compound & space group & system & functional & remark & result & experiment \\
\hline
CoAg₂Ni & #25 & at 12 GPa & DFT (PBEsol) & - & computed band gap 0.00 eV & - \\
InBN₂ & #156 & - & DFT (PBE) & - & harmonic mean of the directional hole effective masses 0.348 m₀ & - \\
ordered Sc₀.₈₇₅In₀.₁₂₅N & #12 & ε_biax = +1% in the (010) plane & r2SCAN+D3(BJ)-ATM & - & volume per atom 11.6 A^3/atom & - \\
hcp Co & - & - & r2SCAN meta-GGA & - & net spin moment 1.76 μB per atom & saturation moment per atom = 1.7 μB (hcp) \\
Li2MgSb2O7 & I4/mmm & - & DFT (PBE) & - & lattice constant a 3.925 Å; cell length c 18.43 Å; density ρ 4.603 g/cc; average nearest-neighbor distance 2.036 Å; minimum first-shell distance around O 1.942 Å; longest O–X distance (X = first-shell neighbor) 2.080 Å & - \\
W₂MoReS₈ & #187 & - & PBE+D3(BJ) & - & E_f -0.83 eV atom⁻¹ & - \\
InGaAlAs₃ & #156 & - & DFT (PBEsol) & - & G_Hill 35.08 GPa; Young's modulus (Voigt–Reuss–Hill average) 89.12 GPa; C11 116.3 GPa; C12 40.23 GPa; C13 34.76 GPa & - \\
InGa2AlP4 & Cm & - & rSCAN & doubtful: it includes the strain energy of another functional's geometry & E_f -0.51 eV atom⁻¹ & - \\
Fe & #225 & - & DFT-LDA & - & volume per atom 9.6 A^3/atom & Fe (Im-3m): volume = 11.78 Å³/atom (298 K, diffraction) \\
ordered Ta₀.₅Nb₀.₅As & #44 & ε_biax = -1% in the (001) plane & optB88-vdW & - & computed band gap 0.00 eV & - \\
orthorhombic BaTiO₃ & - & - & DFT (PBE) & - & longest Ba–X distance (X = first-shell neighbor) 3.067 Å & - \\
WZ InP & - & ε_biax = -3% in the (112̄0) plane & PBE+D3 & - & harmonic mean of the directional hole effective masses 0.182 m₀ & InP (P63mc): hole mass = 0.81 m_e (nanostructure, along c, magneto-photoluminescence up to 29 T) \\
fcc Rh & - & - & DFT (PBE) & - & electronic density of states near the Fermi level (within about 0.2 eV) 1.364 states/eV per atom; Fermi velocity averaged over the Fermi surface 5.876 10⁵ m/s; G_Hill 155.5 GPa; Young's modulus (Voigt–Reuss–Hill average) 388.4 GPa; C11 414.0 GPa; C12 179.4 GPa & shear modulus = 147.1 GPa (fcc), Young's modulus = 378 GPa, C11 = 413 GPa (single crystal), C12 = 194 GPa (single crystal) \\
Ce3ZrO8 & P4/mmm & - & MACE-MPA-0+D3(BJ) (machine-learned potential) & - & bulk modulus B_0 200 GPa & - \\
MgCNi3 & Pm-3m & -0.8% uniaxial strain along [001] & MACE-MPA-0 (machine-learned potential) & - & volume per atom 11.0 A^3/atom & - \\
CaTi₂Pb₂ & #129 & at 8 GPa & DFT (PBE) & - & electronic density of states near the Fermi level (within about 0.2 eV) 1.522 states/eV per atom & - \\
YPt2CdP & P4/nmm & - & DFT (PBEsol) & - & volume per atom 19.0 A^3/atom & - \\
Li₄Au₂GaPb & #160 & ε_biax = -2% in the (101̄0) plane & DFT (PBE) & - & electronic density of states near the Fermi level (within about 0.2 eV) 0.286 states/eV per atom; strain energy per atom 3.740 meV per atom; ⟨σ_∥⟩ (tension positive) -1.633 GPa & - \\
Co₂NiAg & #139 & - & EAM (force field) & - & volume per atom 12.9 A^3/atom & - \\
Zn₂HfSnO₆ & #146 & ε_biax = -2.4% in the (112̄0) plane & DFT (PBEsol) & - & m_e* 0.30 m₀ & - \\
NbMo2 & I4/mmm & - & revTPSS & - & volume per atom 16.3 A^3/atom & - \\
ZrSnSSe₃ & #156 & ε_biax = -2.4% in the (0001) plane & SevenNet-l3i5+D3(BJ) (machine-learned potential) & - & strain energy per atom 11.54 meV per atom; ⟨σ_∥⟩ (tension positive) -3.224 GPa & - \\
L10 NiFe & P4/mmm & -1.5% uniaxial strain along [001] & EAM (force field) & without LO-TO splitting & highest optical phonon frequency at Γ 526 1/cm & - \\
Ag₂In₂GeS₆ & #9 & +3.38% [010]/[001] shear strain & DFT (PBEsol) & - & average nearest-neighbor distance 2.367 Å; minimum first-shell distance around Ge 2.201 Å; longest Ge–X distance (X = first-shell neighbor) 2.224 Å & - \\